First-principles data

N2Sr2Zn in No. 139, constrained to the Ca2ZnN2 lattice; GGA-PBEsol; calculated band gap: 0.51 eV
BaSrRu2O6 in Imm2, at 20 GPa; GGA-PBEsol; calculated band gap: 0.00 eV
ordered LaBr1.5I1.5 in No. 174; PBEsol0; calculated band gap: 4.41 eV
Al2FeMnSn2 in No. 115, under biaxial strain of -2.4% in the (001) plane; GGA-PBEsol; calculated band gap: 0.00 eV
Na2NbO6P in No. 155; PBE0; calculated band gap: 4.27 eV
Co6TaW in No. 187, under biaxial strain of -0.75% in the (0001) plane; GGA-PBE; calculated band gap: 0.00 eV
Lu2S4Zn in No. 227; HSE06@PBE; calculated band gap: 1.65 eV; vs measured: Lu2S4Zn (olivine type, Pnma): band gap = 3.7 eV
Sr2ZrPbO6 in I4/m; GGA-PBE; calculated band gap: 2.44 eV
antifluorite magnesium stannide, pressure: 3 GPa; GGA-PBEsol; calculated band gap: 0.00 eV; vs measured: Mg2Sn (Fm-3m) at ambient pressure: band gap = 0.2 eV
PbSi7C8 in P3m1, +1.5% uniaxial strain along [0001]; HSEsol; calculated band gap: 0.69 eV
AlAsB2P2 in No. 156, +1.2% [0001] uniaxial strain; PBE0; calculated band gap: 1.86 eV
rock-salt ZrN in Fm-3m; r²SCAN+SOC; calculated band gap: 0.00 eV; vs measured: band gap = 0 eV (a metal, no gap)
BaSrTi2O6 (BST50) in No. 99, under biaxial strain of +1.5% in the (001) plane; GGA-PBEsol; calculated band gap: 1.75 eV; vs measured: Ba0.5Sr0.5TiO3 (alloy, Pm-3m): optical gap = 3.96 eV (film)
Ge2Bi2Te5 in Cm; GGA-PBE; calculated band gap: 0.31 eV
2H-WSe2 in P63/mmc, +1% biaxial strain in the (0001) plane, other dimensions held; GW (G0W0 from PBE) (remark: doubtful); calculated band gap: 1.24 eV; vs measured: unstrained WSe2 (P63/mmc): band gap = 1.23 eV
H2KLiO2 in No. 115; GW (G0W0 from PBE); calculated band gap: 6.01 eV